According to DFT-PBEsol, fluorite-type Ga2Pt (Fm-3m, no. 225) has an average DOS within approximately ±0.2 eV of the Fermi level of 0.378 states/eV per atom, an average Fermi velocity of 10.62 10⁵ m/s, a Voigt–Reuss–Hill shear modulus of 22.80 GPa, a Hill-averaged Young's modulus of 64.62 GPa, an elastic stiffness constant C11 of 150.9 GPa and an elastic stiffness constant C12 of 119.3 GPa.
At the DFT-PBEsol level, ordered Mg0.375Cd0.625Te (Amm2, no. 38) (Amm2 ordering, 38% unlike pairs) (remark: doubtful: it includes the strain energy of another functional's geometry) shows an energy relative to the Amm2 ordering with 54% unlike pairs of -0.517 meV atom⁻¹.
According to DFT (r2SCAN), Be3InPBi2 (P-6m2, no. 187) (remark: doubtful) has a unit-cell edge length c of 12.86 Å.
According to DFT-PBEsol, CrCoTe4 (P21/c, no. 14) (remark: doubtful) has a ΔE_f of -0.17 eV atom⁻¹.
At the optB88-vdW level, ZnHgPb6Se8 (P2/m, no. 10) shows a calculated lowest direct bandgap of 0.643 eV.
According to PET-MAD-S 1.6 (machine-learned potential), CsKClI (R3m) has a ΔE_f of -2.04 eV atom⁻¹.
According to HSE06@PBE, Al2GaN3 (P3m1, no. 156) has a calculated lowest direct bandgap of 4.482 eV. Experiment gives Al2GaN3 (alloy, P63mc) a band gap of 4.87 eV (film, optical transmittance and reflectance).
At the hybrid DFT (HSE06) level, ordered Ge0.625Si0.375 (P3m1, no. 156) (remark: doubtful: the step to a band edge, which was taken from another method's bands, may not hold here) shows a calculated band gap of 0.90 eV.
At the HSE03 level, CrMoS2Se2 (P3m1, no. 156) ((0001)-plane biaxial strain: -2.4%) shows a calculated band gap of 0.77 eV.
According to DFT-PBEsol, HfSiO4 (P-3m1, no. 164) has a V/N of 22.7 Å^3/atom. Measurements on HfSiO4 (I41/amd) find a volume of 10.73 Å³/atom (diffraction).
At the revPBE level, ordered Ga0.5Al0.5P (P3m1, no. 156) shows a m_e* of 0.15 mₑ.
At the DFT-PBEsol level, zinc-blende GaSb (F-43m) (+3% uniaxial strain along [111]) shows a calculated band gap of 0.00 eV. Measurements on unstrained GaSb (zincblende, F-43m) find a band gap of 0.7 eV (300 K).
At the optB86b-vdW level, Bh PtCo (P-6m2, no. 187) (same cell size and shape as CoAg) shows a total magnetic moment per atom of 1.10 Bohr magnetons per atom. Measurements on unstrained PtCo (tetragonal, P4/mmm) find a saturation moment per atom of 1.18 μB (low temperature).
At the PET-MAD-S 1.6 (machine-learned potential) level, ordered PtGe0.25Si0.75 (Pm, no. 6) ([010] axis strained uniaxially by -0.5%) shows a V/N of 15.5 Å^3/atom.
According to PET-OMat-S (machine-learned potential), Ni3PSn2Cl (R3m, no. 160) has a Voigt–Reuss–Hill shear modulus of 28.20 GPa, a Hill-averaged Young's modulus of 74.43 GPa, an elastic stiffness constant C11 of 99.59 GPa, an elastic stiffness constant C12 of 45.53 GPa, an elastic stiffness constant C13 of 53.21 GPa and an elastic stiffness constant C33 of 120.7 GPa.
At the DFT (r2SCAN) level, TaPO5 (C2/c, no. 15) (same cell size and shape as VPO5) shows a calculated lowest direct bandgap of 4.557 eV.
According to PBE+U, Pt2V2O7 (Fd-3m) has a V/N of 10.6 Å^3/atom.
At the PET-OMAD-S (machine-learned potential) level, Ga6InSb7 (R3m, no. 160) ([11-20] axis strained uniaxially by +2%) shows a V/N of 29.6 Å^3/atom.
At the DFT (r2SCAN) level, MoZrHf2N4 (P4mm, no. 99) (at 4 GPa) shows an average DOS within approximately ±0.2 eV of the Fermi level of 0.412 states/eV per atom.
At the MACE-MPA-0 (machine-learned potential) level, AlCuIr (P3m1, no. 156) (at 9 GPa) shows a lowest zone-center optical phonon frequency (negative if imaginary) of 97.03 cm⁻¹.
At the SevenNet-0 (machine-learned potential) level, NiCoFe2 (Pmm2, no. 25) shows a Voigt–Reuss–Hill shear modulus of 48.62 GPa, a Hill-averaged Young's modulus of 131.9 GPa, a ν (Hill average) of 0.356, a longitudinal wave velocity of the polycrystalline aggregate of 5.097 km/s, a shear sound speed (polycrystalline) of 2.408 km/s and an elastic Debye temperature θ_D of 358.9 K.
At the DFT-PBE level, PdHfSi (Pnma, no. 62) (+2.25% [001]/[010] shear strain) shows a calculated band gap of 0.00 eV.
At the PET-OMat-S (machine-learned potential) level, Sc3BN4 (P21/m, no. 11) shows a V/N of 11.5 Å^3/atom.
According to DFT-PBE, In2Ni4HoGe4 (I-42m, no. 121) (remark: 4f levels left out) has a calculated band gap on the k-point mesh, which may exceed the true gap (0 if below 0.1 eV) of 0.00 eV.
At the PET-OMAD-S (machine-learned potential) level, GeSi2 (Imm2) (+0.8% biaxial strain in the (001) plane) (remark: without LO-TO splitting) shows a top zone-centre optical mode of 471 cm⁻¹.
At the PET-OMAD-S (machine-learned potential) level, InAl2AsP2 (Cm) (remark: without LO-TO splitting) shows a top zone-centre optical mode of 431 cm⁻¹.
At the r²SCAN0 level, cubic SrHfO3 (Pm-3m) shows a calculated band gap of 6.52 eV. When it is measured, the band gap is 6.1 eV (cubic perovskite).
At the DFT-PBEsol level, W3CsO9 (P6/mmm, no. 191) ([0001] axis strained uniaxially by -0.5%) shows an avg. transverse strain ε_T of 0.040 %.
At the HSE06@PBE level, Ba3BPO3 (P63/mmc, no. 194) shows a calculated lowest direct bandgap of 2.519 eV.
At the PET-OMAD-S (machine-learned potential) level, ordered Ge0.25Si0.75 (P2/m, no. 10) shows a Voigt–Reuss–Hill shear modulus of 47.80 GPa, a Hill-averaged Young's modulus of 120.1 GPa, a ν (Hill average) of 0.257, a H_V (empirical estimate) of 7.217 GPa, a longitudinal wave velocity of the polycrystalline aggregate of 6.798 km/s and a shear sound speed (polycrystalline) of 3.889 km/s.
At the DFT-PBE level, InAgTe2 (P-4m2, no. 115) shows a lowest zone-center optical phonon frequency (negative if imaginary) of 31.71 cm⁻¹.
According to DFT-PBE, NbVTl6O8 (Amm2, no. 38) ((001)-plane biaxial strain: +0.8%) has a longest Tl bond length in the first coordination shell of 2.926 Å and an ε_⊥ (normal to the (001) plane) of -1.184 %.